First-principles data

[WC] CrP2, (100) film, approximately 7 Å thick: E_vac − EF = 4.68 eV
[DFT-r2SCAN] HfAg2P2 (No. 12): volume per atom = 18.4 Å^3/atom
[DFT-PBEsol] L12 TaRh3 (Pm-3m), (111) surface, 8.9 Å film: E_surf = 2.76 J/m^2
[PET-OMat-S (machine-learned potential)] Ga5Ni2La (No. 71): G_VRH = 43.76 GPa, VRH-averaged elastic modulus E = 112.3 GPa, highest Γ-point phonon frequency of the simulation cell = 310.6 cm-1, ν (Hill average) = 0.283, isotropic aggregate VP = 4.463 km s⁻¹, aggregate shear-wave velocity VS = 2.454 km s⁻¹
[MS-B86bl] ordered In0.2Al0.8As0.6Sb0.4 (No. 8), (010)-oriented surface, 4.2 Å thick layer (remark: doubtful: it includes the strain energy of another functional's geometry): E_surf = 0.46 J/m^2
[DFT-r2SCAN] GaNiTi (No. 189), (10-10)-oriented surface, 5.8 Å thick layer: near-Fermi-level density of states (DOS, window half-width ≈ 0.2 eV) = 0.996 states/eV per atom
[WC] ScSbTe3 (No. 62), (010)-oriented surface, 4.2 Å thick layer: calculated bandgap energy = 1.00 eV
[SCAN+rVV10] AgGaO2 (Pna21): calculated minimum vertical band gap = 0.652 eV; vs experiment: band gap = 2.19 eV (powder)
[DFT-PBEsol] Mo2Cr3Fe (R-3m), neutral C interstitial, 24-atom cell, from the pure elements: defect formation energy = 0.76 eV
[DFT-PBEsol] NiAs-type CuSn (No. 194), substitutional Ga on the Sn site (Ga_Sn), sublattice concentration 1/16: energy of substitution = 0.12 eV
[DFT-HSE06] MnLiF4 (No. 14), (010)-oriented surface, 7.0 Å thick layer: largest atomic spin magnetic moment = 3.461 μ_B
[SevenNet-l3i5 (machine-learned potential)] Pd4La2P3 (No. 5), neutral P monovacancy (V_P) (6-fold site), 36-atom cell, chemical potentials of the pure elements: defect formation energy = 2.01 eV
[SCAN+rVV10] scheelite-type VDyO4: largest atomic spin magnetic moment = 4.908 μ_B; vs experiment: VDyO4 (phase not stated): ordered moment = 8.6 μB (for Dy, 1.5 K, neutron diffraction)
[DFT-PBEsol] Cd2OSe (No. 122): G_VRH = 14.78 GPa, VRH-averaged elastic modulus E = 41.59 GPa, C11 = 85.46 GPa, C12 = 68.63 GPa, C13 = 69.79 GPa, C33 = 83.16 GPa
[r²SCAN+D3(BJ)] WCuO4 (No. 14) (remark: not the ground state): largest atomic spin magnetic moment = 0.691 μ_B; vs experiment: WCuO4 (triclinic cuproscheelite, P-1): ordered moment = 0.67 μB (for Cu)
[DFT-r2SCAN] InSrBa2 (No. 99): near-Fermi-level density of states (DOS, window half-width ≈ 0.4 eV) = 1.119 states/eV per atom
[optB88-vdW] Ga3PdSc4 (No. 123), (110)-oriented surface, 11.7 Å thick layer: near-Fermi-level density of states (DOS, window half-width ≈ 0.2 eV) = 0.758 states/eV per atom
[DFT-r2SCAN] MoTa4 (No. 87): volume per atom = 17.5 Å^3/atom
[PET-OMat-S (machine-learned potential)] TaTe4 (No. 15), substitutional Zn on the Ta site (Zn_Ta), sublattice concentration 1/6: energy of substitution = 1.85 eV
[r²SCAN+D3(BJ)] sulphotsumoite (Bi3Te2S), substitutional Si on the Bi site (Si_Bi) (next to 3 Bi), sublattice concentration 1/18 (remark: doubtful): energy of substitution = 1.22 eV
[DFT-r2SCAN] Ni3Pt2Fe2 (No. 139), (101)-oriented surface, 7.8 Å thick layer: E_vac − EF = 4.52 eV
[HISS] ordered Cd0.25Zn0.75Se0.5Te0.5 (No. 156), (11-20)-oriented surface, 10.5 Å thick layer: calculated minimum vertical band gap = 2.554 eV
[DFT (LDA)] SnSi8C (No. 8), (010)-oriented surface, 3.7 Å thick layer (remark: doubtful: it includes the strain energy of another functional's geometry): E_surf = 1.11 J/m^2
[vdW-DF3-opt1] Zn3Au2PdZr3 (No. 189), (10-10)-oriented surface, 19.3 Å thick layer: near-Fermi-level density of states (DOS, window half-width ≈ 0.2 eV) = 0.795 states/eV per atom
[HISS] Zn7Ta6 (No. 166), (10-11)-oriented surface, 12.8 Å thick layer: calculated bandgap energy = 0.00 eV
[DFT-PBEsol] Au2Sb (P63/mmc), Ga substituting for Sb, 1 in 8: energy of substitution = -0.30 eV
[DFT-PBEsol] Cu5Co3Ru2 (No. 187): near-Fermi-level density of states (DOS, window half-width ≈ 0.4 eV) = 0.826 states/eV per atom, spin polarization near EF = -11.22 %, largest atomic spin magnetic moment = 1.270 μ_B
[rev-vdW-DF2] AlB2N3 (Pm), C substituting for N (site 4 of 6), 1 in 36: net spin magnetic moment per cell = 1 μ_B, largest atomic spin magnetic moment = 0.311 μ_B
[DFT-HSE06] Ag2Pt3, (0001) film, approximately 12 Å thick: near-Fermi-level density of states (DOS, window half-width ≈ 0.2 eV) = 0.292 states/eV per atom
[PBEsol+SOC] NaCl-type AmP, (110)-oriented surface, 6.0 Å thick layer: E_surf = 1.51 J/m^2
[DFT-r2SCAN] Al2Ru3Cr (No. 65): calculated bandgap energy = 0.00 eV
[DD-r²SCANH] Sr2Cs2STe2 (No. 12): calculated bandgap energy = 4.13 eV